Calculated properties

1. orthorhombic TiYO3: DFT (LDA) a 5.585 Å, length of lattice vector b 7.509 Å, cell length c 5.208 Å [experiment: a = 5.69, b = 7.583, c = 5.318 Å (127 K, diffraction, on the paper's own axes)]
2. Cs3Cu2I5 (Pnma): hybrid DFT (HSE06) a 10.398 Å, length of lattice vector b 11.784 Å, cell length c 14.751 Å [experiment: a = 10.174, b = 11.653, c = 14.362 Å (diffraction, on the paper's own axes)]
3. orthorhombic lithium selenogallate: optB86b-vdW a 6.901 Å, length of lattice vector b 8.261 Å, cell length c 6.610 Å [experiment: a = 6.832, b = 8.237, c = 6.535 Å (diffraction, on the paper's own axes)]
4. Ba2V2Te2O11 (P21/m): revPBE a 7.829 Å, length of lattice vector b 7.883 Å, cell length c 9.955 Å, β 94.32 degrees